Formula; Symmetry; System; Theory; Result; experiment
ZrGa2Al; I-4m2; (101) surface; r²SCAN; E_surf 1.45 J m-2; -
ThZnAsN; R-3m; -; HSE06+D3; formation enthalpy -1.29 eV/atom; -
LuIn; P4/mmm; (110) surface; GGA-PBE; E_surf 0.87 J m-2; -
EuCuO2; R-3m; -; r²SCAN; "Wulff shape elongation 1.77; flatness of the Wulff polyhedron 1; fractional area of the dominant set of symmetry-equivalent faces on the Wulff polyhedron 96 %; Wulff-averaged surface energy 0.66 J m-2; nanoparticle formation energy (size 5 nm) -2.068 eV/atom"; -
PbPtCl6; R-3; -; r²SCAN+rVV10; computed bandgap energy 1.62 eV; -
Na2Al2O(BO3)2; P-31c; -; r²SCAN; volume 11.8 Å³ per atom; volume = 11.78 Å³/atom (diffraction)
CrTiO5; C2/c; (110) surface, no spin; r²SCAN+rVV10; ionisation energy 8.73 eV; -
SiC: 4H-SiC with 2 C, 1 F and 1 N added, in charge state +1, structure f2a7f3; -; -; r²SCAN; E − E_initial -1.98 eV; -